Computed values

[MEAM (force field)] intermetallic MoPt [Pmma], +1% uniaxial strain along [001], other dimensions held: strain energy per atom = 1.604 meV per atom, σ (uniaxial, tension positive) = 3.381 GPa
[r²SCAN+D3(BJ)] SrTiF₅ (strontium titanium fluoride) [C2/c]: atomic volume = 16.4 Å³ per atom
[PET-OMat-S (machine-learned potential)] Na₂YCuI₅Br [P1]: bulk modulus K = 11 GPa
[MACE-MPA-0 (machine-learned potential)] CaAlTaO5 [C2/c]: atomic volume = 13.1 Å³ per atom; vs experimental value: CaAlTaO5 (P21/c): volume 12.47 Å³/atom (170 K, diffraction)
[HISS] HfPdAgSn [F-43m]: lowest ω_opt(Γ) (< 0 if imaginary) = 99.27 cm-1
[HSE06] In3Al2PSb4 [R3m], +2% biaxial strain in the (0001) plane: calculated E_gap = 0.25 eV
[HSE06] intermetallic CoNi₂Ag [R-3m] (remark: doubtful: the cell isn't fully relaxed): atomic volume = 13.5 Å³ per atom
[r²SCAN] Ti₄CN₂ [I-4m2]: ΔE_f = -1.47 eV atom⁻¹
[r²SCAN+D3(BJ)] rutile GeO2 [P42/mnm], +2% uniaxial strain along [110], other dimensions held: strain energy per atom = 5.770 meV per atom, σ (uniaxial, tension positive) = 9.681 GPa
[r²SCAN] intermetallic ScAlRh₂ [Fm-3m], on the lattice of ScZrRh2: average nearest-neighbour interatomic distance = 2.814 Å, average of the 8 shortest interatomic distances from the Al site = 2.814 Å
[GGA-PBEsol] HfVGe (hafnium vanadium germanide) [P4/nmm]: electron-phonon resistivity at 300 K = 15.8 uOhm cm
[GGA-PBEsol] intermetallic TaCuGa₂ [P4/mmm]: bulk resistivity × MFP, directional mean = 15.30 10⁻¹⁶ Ω m², (ρλ)_ab = 15.81 10⁻¹⁶ Ω m², ρ_0λ along c = 14.39 10⁻¹⁶ Ω m², Hill-averaged Poisson ratio = 0.282, longitudinal acoustic velocity (polycrystalline average) = 4.935 km/s, v_t (polycrystal) = 2.718 km/s